DFT results

compound; symmetry; case; method; volume [Å³ per atom]; measured
tetragonal ordered Hf0.5Ti0.5N; P4/mmm; P = 2.5 GPa; PET-OMAD-S (machine-learned potential); 10.4; -
ilmenite-type magnesium metagermanate; -; -; MACE-MPA-0 (machine-learned potential); 10.1; volume 9.67 Å³/atom (diffraction)
SnBiSbTe4; R3m; -; optB86b-vdW; 33.2; -
hexagonal ReSnS2Se2; P-6m2; -; DFT-LDA; 20.4; -
orthorhombic CuCo9; Amm2; -; DFT (PBE); 11.0; -
monoclinic ordered Mg0.75Hg0.25Se; Pm; -; PET-OMat-S+D3(BJ) (machine-learned potential); 26.7; -
hexagonal ordered Si0.5Ge0.5; P63mc; -1.5% (0001) biaxial strain; DFT (PBEsol); 20.9; -
ilmenite cadmium metastannate; -; -; DFT (PBEsol); 13.1; -
tetragonal ordered Sn0.25Si0.75; P-4m2; uniaxial strain ε = +0.75% along [110]; PET-OMat-S (machine-learned potential); 23.9; -
trigonal ZrSi7C4Ge4; P3m1; -; PET-OMAD-S (machine-learned potential); 14.7; -
Pr2NiGa7; P4mm; -; DFT (PBE); 19.6; -
Na3LiS4; P3m1; -; PET-OMat-S (machine-learned potential); 21.2; -
W4S5Te3; Pm; at 3 GPa; SevenNet-0+D3(BJ) (machine-learned potential); 19.0; -
trigonal Cu6TeSe5; P3m1; -; PET-MAD-S 1.6 (machine-learned potential); 20.5; -
rhombohedral AlInZn3O6; R3m; -; DFT (PBEsol); 11.5; -
trigonal ordered In0.25Ga0.75Se; P3m1; uniaxial strain ε = +1.2% along [11-20]; revPBE+D3(BJ); 26.0; -
rhombohedral caesium lead chloride; R3m; -; r2SCAN+rVV10; 35.7; CsPbCl3 (Pm-3m): volume 35.22 Å³/atom (diffraction)
Ru2CoPdSi8; R-3m; -; MACE-MPA-0 (machine-learned potential); 14.9; -
high tridymite (silicon(IV) oxide); -; uniaxial strain ε = +0.8% along [0001]; Vashishta (force field); 17.3; unstrained SiO2 (P63/mmc): volume 15.23 Å³/atom (diffraction)
tetragonal MnBaSO2; P4/mmm; -; DFT-LDA; 14.1; -
trigonal GaInScN3; P3m1; -; DFT (PBEsol); 11.1; -
hexagonal diamond elemental silicon; P63/mmc; uniaxial strain ε = +0.8% along [0001]; DFT-LDA; 19.8; unstrained Si (Fd-3m): volume 20.02 Å³/atom (diffraction)
trigonal SnSi2CGe2; P3m1; -; rev-vdW-DF2; 18.4; -
trigonal NbZrHfN3; P3m1; +0.8% (0001) biaxial strain; r2SCAN meta-GGA; 11.5; -
Ga8Se5S3; P3m1; -0.5% biaxial strain in the (0001) plane; PBE+D3(BJ); 23.2; -
tetragonal diniobium pentoxide; I4/mmm; -; MACE-MPA-0 (machine-learned potential); 19.4; Nb2O5 (C2/c): volume 11.91 Å³/atom (diffraction)
monoclinic ordered Ge0.8125Si0.1875; Cm; uniaxial strain ε = -1% along [010]; PET-OMAD-S (machine-learned potential); 22.0; -
tetragonal CoLiCsF4; P4/mmm; -; r2SCAN+rVV10; 15.6; -
cubic TiAlSnLaO6; F-43m; -; SCAN; 11.4; -
rhombohedral AlGaMg3O6; R3m; uniaxial strain ε = +1.5% along [0001]; r2SCAN+rVV10; 10.8; -
demicheleite-(Cl) (bismuth thiochloride); Pnma; -; PBE+D3(BJ); 25.3; volume 25.79 Å³/atom (diffraction)
Eu3Ru6Al2; Im-3m; -; PBE+U; 18.5; -